First-principles data

AlHf7C2N2 [Pmm2], +3% biaxial strain in the (001) plane | LAK | density of states within about 0.4 eV of the Fermi level 0.448 states/eV per atom
Al6RhIrW4 [P-3m1], on the lattice of Nb4IrRhAl6 | r²SCAN | density of states within about 0.4 eV of the Fermi level 0.401 states/eV per atom
Y4Sb3Bi [Fmmm] | HSE06 | density of states within about 0.4 eV of the Fermi level 0.088 states/eV per atom
VCuO3 [Im-3], +0.8% biaxial strain in the (111) plane | LDA | density of states within about 0.4 eV of the Fermi level 0.555 states/eV per atom
Mn2CaP2 [I4/mmm], spins alternating (110) planes | PBEsol | density of states within about 0.4 eV of the Fermi level 0.869 states/eV per atom | largest spin moment on one atom 0.830 μB | energy relative to the ferromagnetic start 30.52 meV per Mn atom [experiment: Mn2CaP2 (P-3m1): ordered moment = 4.2 μB (for Mn, give or take 0.5, at a low temperature, by neutron diffraction, on a single crystal)]
MoMgS4 [P2/c] | r2SCAN+rVV10 | density of states within about 0.4 eV of the Fermi level 0.191 states/eV per atom
MnGe [P6/mmm], spins ferromagnetic | HSE12s | density of states within about 0.4 eV of the Fermi level 0.363 states/eV per atom | spin polarisation near the Fermi level -2.02 % | largest spin moment on one atom 4.371 μB [experiment: MnGe (B20 cubic, P213): ordered moment = 1.83 μB (for Mn, 10 K, neutron powder diffraction)]
Ga2NiCoZr8 [P422] | AM05 | density of states within about 0.4 eV of the Fermi level 1.308 states/eV per atom
Mo5S2Se4Te4 [P3m1] | HSE06 | density of states within about 0.4 eV of the Fermi level 0.337 states/eV per atom
NbW2Al [P4/mmm], P4/mmm order with 67% unlike pairs | r2SCAN+SOC | density of states within about 0.4 eV of the Fermi level 0.644 states/eV per atom | energy relative to the I4/mmm order -74.06 meV/atom
FeMnNi2 [P4/mmm] | PBEsol | density of states within about 0.4 eV of the Fermi level 1.283 states/eV per atom | spin polarisation near the Fermi level 24.81 % | largest spin moment on one atom 2.256 μB | energy relative to the Pmmm order 63.91 meV/atom
TaNb2Mo3 [P4/mmm] | LDA | density of states within about 0.4 eV of the Fermi level 0.709 states/eV per atom
pyrite-type ruthenium(IV) oxide | r2SCAN+SOC | density of states within about 0.4 eV of the Fermi level 0.518 states/eV per atom
MnTiVSe4 [Cm], spins up-down-up-down | WC | density of states within about 0.4 eV of the Fermi level 0.663 states/eV per atom | largest spin moment on one atom 3.428 μB | energy relative to the parallel start -16.48 meV per Mn atom
Pd2AsTe3 [P-3m1] | LDA | density of states within about 0.4 eV of the Fermi level 0.450 states/eV per atom
In4AgNi7 [Imm2], at 7.5 GPa | PBEsol | density of states within about 0.4 eV of the Fermi level 0.652 states/eV per atom
Bi3CuAg8 [P3m1] | PBEsol (remark: doubtful) | density of states within about 0.4 eV of the Fermi level 0.359 states/eV per atom
chromium titanium aluminum carbide [P63/mmc], +3.38% shear strain between [11-20] and [0001] | AM05 | density of states within about 0.4 eV of the Fermi level 0.688 states/eV per atom | spin polarisation near the Fermi level 13.22 % | largest spin moment on one atom 0.707 μB
AlWO4 [Immm], at 20 GPa | PBEsol (remark: doubtful: the cells may differ in a second way, such as a distortion that only some of them made, so their differences needn't come from the stated change) | density of states within about 0.4 eV of the Fermi level 0.469 states/eV per atom
SnInAu2 [Cm] | BEEF-vdW | density of states within about 0.4 eV of the Fermi level 0.407 states/eV per atom
AgPdAu2In [P3m1], on the lattice of CoPdAu2In | mTASK | density of states within about 0.4 eV of the Fermi level 0.284 states/eV per atom
Al2CoFe [I4/mmm] | LDA | density of states within about 0.4 eV of the Fermi level 0.964 states/eV per atom | energy relative to the P4/mmm order with 33% unlike pairs -2.803 meV/atom
USn3 [P4/mmm], +3% biaxial strain in the (110) plane | r²SCAN | density of states within about 0.4 eV of the Fermi level 0.686 states/eV per atom | largest spin moment on one atom 2.478 μB
ordered Sr0.25Ca1.75Ni [P1], +3% biaxial strain in the (100) plane | PBEsol | density of states within about 0.4 eV of the Fermi level 0.836 states/eV per atom | energy relative to the unstrained cell 6.904 meV/atom | mean in-plane stress, positive in tension 1.199 GPa